{"formula": "rhombohedral Al2B2P3Sb(11-20) surface", "sg": "No. 160", "case": "3.7 Å film", "xc": "HSE", "calculated minimum direct band gap [eV]": 1.318}
{"formula": "hexagonal TeAsCl", "sg": "No. 186", "xc": "HISS", "calculated minimum direct band gap [eV]": 1.938, "hole effective mass m_h* harmonically averaged over directions [m_e]": 0.733}
{"formula": "3R-WS2", "sg": "R3m", "case": "sheet, 3 layers", "xc": "GW (G0W0@r2SCAN)", "calculated minimum direct band gap [eV]": 2.474, "measured": "bulk WS2 (3R, R3m): smallest direct gap = 2.06 eV (77 K, A exciton transition energy, exciton binding not added)"}
{"formula": "β-InSe", "sg": "No. 194", "case": "two-dimensional (2D) nanosheet, 1 layer", "xc": "HSE06@PBE", "calculated minimum direct band gap [eV]": 2.365, "measured": "bulk InSe (P63/mmc): band gap = 1.34 eV (single crystal, 17 K, optical absorption edge)"}
{"formula": "rhombohedral ordered Mg0.2Hg0.4Zn0.4Te", "sg": "No. 160", "xc": "HSE", "calculated minimum direct band gap [eV]": 1.034}
{"formula": "orthorhombic PbO2(001) surface", "sg": "No. 62", "case": "5.6 Å film", "xc": "BEEF-vdW", "remark": "doubtful: the gap is so narrow that the bands may be crossed or inverted", "calculated minimum direct band gap [eV]": 0.139}
{"formula": "TlNO2", "sg": "P3121", "case": "(10-10) surface, 11.1 Å film", "xc": "r2SCAN+rVV10", "calculated minimum direct band gap [eV]": 2.086}
{"formula": "LaLu2AlO6", "sg": "Pmn21", "xc": "HSE", "calculated minimum direct band gap [eV]": 5.216}
{"formula": "orthorhombic ordered Ga0.2Al0.8P0.2As0.8", "sg": "No. 44", "xc": "AM05", "calculated minimum direct band gap [eV]": 1.579}
{"formula": "monoclinic GaAl2N3(010) surface", "sg": "No. 9", "case": "4.7 Å film", "xc": "GGA-PBEsol", "calculated minimum direct band gap [eV]": 1.582, "measured": "GaAl2N3 (alloy, P63mc): band gap = 4.87 eV (film, optical transmittance and reflectance)"}
{"formula": "LaVO4", "sg": "P4/nbm", "case": "(100) surface, 11.5 Å film", "xc": "HISS", "calculated minimum direct band gap [eV]": 5.180}
{"formula": "rhombohedral ZnAlAsSe(11-20) surface", "sg": "No. 160", "case": "4.0 Å film", "xc": "HSE", "calculated minimum direct band gap [eV]": 3.357}